First-principles data

Q: What does r²SCAN give for the LuF<sub>3</sub> (11-20) surface (P-3m1, #164) (thickness t = 7.7 Å)?
A: The calculated smallest direct gap is 7.610 eV.

Q: What does HSE06 give for the (11-20) surface of Ca4Sb2Se (P-6m2) (5.0 Å film)?
A: The calculated smallest direct gap is 1.251 eV.

Task: estimate the LAK result for the GaP (110) surface (thickness t = 11.5 Å).
Answer: calculated smallest direct gap 2.434 eV
As measured, bulk GaP (F-43m) has a smallest direct gap of 2.78 eV (298 K, at zone centre).

Task: estimate the PBEsol result for the (11-20) surface of Cd5S3SeTe (R3m) (6.4 Å film).
Answer: calculated smallest direct gap 1.552 eV

Task: estimate the HSE06 result for the IrSbS (100) surface (Pmn2<sub>1</sub>, #31) (thickness t = 3.8 Å).
Answer: calculated smallest direct gap 0.972 eV

Task: estimate the B3LYP result for TiGeO<sub>4</sub> (Cmmm, #65).
Answer: calculated smallest direct gap 3.205 eV

Q: What does HSE06@PBE give for ordered GaTe<sub>0.5</sub>Se<sub>0.5</sub> (P-3m1, #164)?
A: The calculated smallest direct gap is 1.016 eV.
In experiments on GaTe0.5Se0.5 (alloy, monoclinic, C2/m), the band gap is 1.8 eV (nanostructure, photoluminescence).

Task: estimate the r²SCAN result for the CaTiO<sub>2</sub>Te (11-20) surface (P3m1, #156) (thickness t = 7.3 Å).
Answer: calculated smallest direct gap 1.177 eV